When BAs (F-43m) is measured, the bulk modulus is 148 GPa (zinc blende). Within BLYP, cubic BAs (F-43m) is found to have a K0 of 117 GPa. As measured, Nd3Ni13B2 (phase not stated) has a saturation moment per atom of 0.381 μB (4.2 K, at 9 T). Within optB86b-vdW, Nd3Ni13B2 (P6/mmm) (remark: 4f moments left out) is found to have a magnetization M of 0.06 μ_B/atom. Experiment gives Al2O3 (R-3c) a = 4.758, c = 12.991 Å (sapphire, 298 K). Within SCAN, alpha-Al2O3 (R-3c) is found to have an a-axis length of 4.749 Å and a c-axis lattice parameter of 12.963 Å. Experimentally, FeBO3 (R-3c) has an ordered moment of 4.7 μB (for Fe, 77 K). calcite-type FeBO₃ was studied in r²SCAN+D3 (remark: D3 may have made this false), where its spin moment of iron equals 3.96 Bohr magnetons.